According to r2SCAN, the (100) surface of TiZnGa2 in Pmma has a surface energy per unit area of 1.5 J/m^2. At the r2SCAN level, Cu17Te3S10 in C2 shows a B0 of 78 GPa. According to r2SCAN, Au4PtPd4Hf in Cmmm has a calculated electronic band gap of 0.0 eV. According to r2SCAN, a dilute Cu solute in LiNa7 in P4/mmm has a dissolution energy of copper of 0.90 eV, an enthalpy of dissolution per Cu atom at saturation of 0.97 eV, a relaxation volume of the Cu solute of -41.7 Å3 and an excess of the dissolution enthalpy at saturation over its element-referenced value of 0.07 eV. At the rev-vdW-DF2 level, ε-InSe in P-6m2 shows a magnetic moment of 0.0 Bohr magnetons per atom. According to r2SCAN, a (301) slab of AlCu17P9 in I-4m2 has an energy of adsorption of H2O (r²SCAN meta-GGA) of -0.98 eV, an energy of adsorption of NH3 (r²SCAN meta-GGA) of -1.43 eV and an adsorption energy of H2O relative to that of NH3 at the r²SCAN level of 0.46 eV. At the an independent-particle absorption spectrum (r2SCAN, shifted to HSE06's gap) level, MgRbBO3 in P213 (gap: HSE06, wavelength: 589, thickness: 500) shows a calculated blueshift of the optical absorption onset from the electronic band gap of 0.75 eV, a real part of the complex refractive index at 589 nm of 1.58 and a double refraction for 589 nm light of 0.000. At the r2SCAN+rVV10 level, BeZn7Se8 in F-43m shows a heat of formation of -0.8 eV atom⁻¹. According to r2SCAN, V3Mn2Pb3O12F in P63/m has a largest local moment of 4.28 μ_B, a magnetisation μ0M of 0.00 T and an E(lowest non-FM order) − E(FM) of -1 meV per magnetic atom. At the r2SCAN level, Ni8Sc3Si4 in Fm-3m shows a volume per atom of 13 Å³ per atom. At the r2SCAN+rVV10 level, a (210) slab of ZnY2Se4 in Fd-3m shows a surface energy per unit area of 0.8 J/m^2. At the r2SCAN level, ZnHf4C3Br in P21/m shows a density of 10.63 g/cm^3, a cohesion energy of 6.63 eV atom⁻¹ and a total DOS at the Fermi energy of 0.20 per eV per atom. According to G0W0 from r2SCAN, Ba12TiO20 in I4/mmm has a calculated fundamental band gap from G₀W₀ of 3.60 eV. According to r2SCAN+rVV10, K2CuAlF6 in I4/mmm has a heat of formation of -3.1 eV atom⁻¹. At the r2SCAN level, Co2IrB in Pnma shows a largest local moment of 1.66 μ_B, a magnetisation μ0M of 1.01 T, an abs(P(EF)) of 59 % and an E(lowest non-FM order) − E(FM) of 39 meV per magnetic atom. According to r2SCAN, Be2Ga2Al4O11 in C2/c has a heat of formation of -2.9 eV atom⁻¹. At the r2SCAN+rVV10 level, Cd4ZnS5 in R3m shows a heat of formation of -0.8 eV atom⁻¹. According to r2SCAN, a (100) slab of rocksalt EuO (remark: on (100), N next to Eu, H to O) has a r²SCAN co-adsorption energy of adjacent NH3 fragments of 0.02 eV. According to r2SCAN, Nb2La3N6 in I4/mmm has a G-modulus of 83 GPa and an E of 214 GPa. At the r2SCAN level, Ir3V in P63/mmc shows a density of 18.92 g/cm^3, an energy relative to the most stable decomposition products of -99 meV/atom, a cohesion energy of 7.04 eV atom⁻¹ and a total DOS at the Fermi energy of 0.35 per eV per atom. At the HSEsol level, Th2RbP3 in P-3m1 shows a calculated minimum vertical gap between the valence and conduction bands of 1.40 eV, a calculated band gap in the presence of spin-orbit coupling of 1.27 eV, a density of 6.16 g/cm^3 and an energy relative to the most stable decomposition products of 48 meV/atom. At the r2SCAN level, a (212) slab of Zn3Cu2Ni2Ge in Pmmn shows a ΔE_ads of undissociated H2 at the r²SCAN level of -0.17 eV. At the r2SCAN level, a (0001) slab of Sn4Nb6Hf4MgC8 in R-3m shows a surface energy per unit area of 0.3 J/m^2. At the a hybrid's calculation of manganese's light (HSE06 ΔSCF on r2SCAN+U's structure, scaled to measurement) level, CaB2F8 in I-4m2 shows an emission energy Eem of Mn²⁺ of 2.71 eV.